Simulation summary

When Ti2SnO5 (Cmcm) is calculated with r2SCAN, the V/N is 17.0 Å^3/atom.

When ordered K0.25Na1.75BaMgP2O8 (P1, No. 1) is calculated with r2SCAN, the V/N is 12.3 Å^3/atom.

We ran r2SCAN on IrO6SbSr2 (P21/c, No. 14) and found that its V/N is 12.7 Å^3/atom.

When Ba2Hf2O9RbTa (Cmcm, No. 63) is calculated with r2SCAN, the V/N is 14.8 Å^3/atom.

We ran r2SCAN on ordered Ge0.5Si0.5O2 (I-4, No. 82) and found that its V/N is 15.3 Å^3/atom.

When Fe7InS32Sc15Sr (Cm, No. 8) is calculated with r2SCAN, the V/N is 21.3 Å^3/atom.

When uranium trialuminide (I4/mmm, No. 139) is calculated with r2SCAN, the V/N is 19.8 Å^3/atom. When UAl3 (Pm-3m) is measured, the volume is 19.23 Å³/atom (diffraction).

When Ce6InO12 (P-3m1) is calculated with r2SCAN, the V/N is 14.5 Å^3/atom.

We ran r2SCAN+rVV10 on ordered Sc2Te2.5Se0.5 (C2/m, No. 12) and found that its V/N is 28.5 Å^3/atom.

When HfN2Zn (P63mc, No. 186) is calculated with r2SCAN, the V/N is 12.1 Å^3/atom.

When AuSb2 (Pa-3) is calculated with r2SCAN, the V/N is 25.4 Å^3/atom. Experimentally, it has a volume of 24.60 Å³/atom (diffraction).

When Cu3Ti2Ta2O12 (Pn-3) is calculated with r2SCAN+U, the V/N is 10.8 Å^3/atom.

We ran r2SCAN on BeNbNi6 (Pm-3m, No. 221) and found that its V/N is 10.9 Å^3/atom.

We ran r2SCAN on CaHfN5Sc2Th (Cm, No. 8) and found that its V/N is 13.3 Å^3/atom.

We ran r2SCANh on Mn11GaGe11O33(BO3) (P1) and found that its V/N is 11.5 Å^3/atom.

We ran r2SCANh on Ca23PdSn4O32 (P2/m) and found that its V/N is 14.3 Å^3/atom.

We ran r2SCAN+rVV10 on Pd33Se4 (Amm2) and found that its V/N is 16.1 Å^3/atom.

We ran r2SCAN on C3TaW2 (P63/mmc, No. 194) and found that its V/N is 10.6 Å^3/atom.

We ran r2SCAN+rVV10 on GaLaSb2 (Cmcm, No. 63) and found that its V/N is 28.0 Å^3/atom.

When CsSc6Te12Zr3 (P-62m, No. 189) is calculated with r2SCAN+rVV10, the V/N is 31.8 Å^3/atom.

We ran HSE06+D3 on ordered Ga0.5Al0.5Te (R3m, No. 160) and found that its V/N is 28.9 Å^3/atom.

When Al3NiSi2Y3 (P-62m, No. 189) is calculated with r2SCAN, the V/N is 18.8 Å^3/atom.

We ran r2SCAN on tetragonal triiron boride (I-4, No. 82) and found that its V/N is 9.9 Å^3/atom.

When Cu3Cd2In3Si4S16 (P-4) is calculated with r2SCAN, the V/N is 22.5 Å^3/atom.

When LiBa2ScSi2 (Ibam) is calculated with r2SCAN+rVV10, the V/N is 28.4 Å^3/atom.

We ran r2SCAN on C4LaTh3 (R-3m, No. 166) and found that its V/N is 19.3 Å^3/atom.

We ran r2SCAN on AlRh2Tl (P4/mmm, No. 123) and found that its V/N is 15.5 Å^3/atom.

We ran HSE06 on CaNa2O4 (Fddd, No. 70) and found that its V/N is 14.6 Å^3/atom.

We ran r2SCAN+rVV10 on spinel Sc2Se4Zn and found that its V/N is 23.5 Å^3/atom.

We ran r2SCAN on RbGa4O(OH)3F8 (Cm) and found that its V/N is 13.1 Å^3/atom.

When Cs2K2Ge2Ta2Si2O15 (C2) is calculated with r2SCAN, the V/N is 16.5 Å^3/atom.

We ran r2SCAN on Ba5LaP32Th25 (P3m1, No. 156) and found that its V/N is 26.8 Å^3/atom.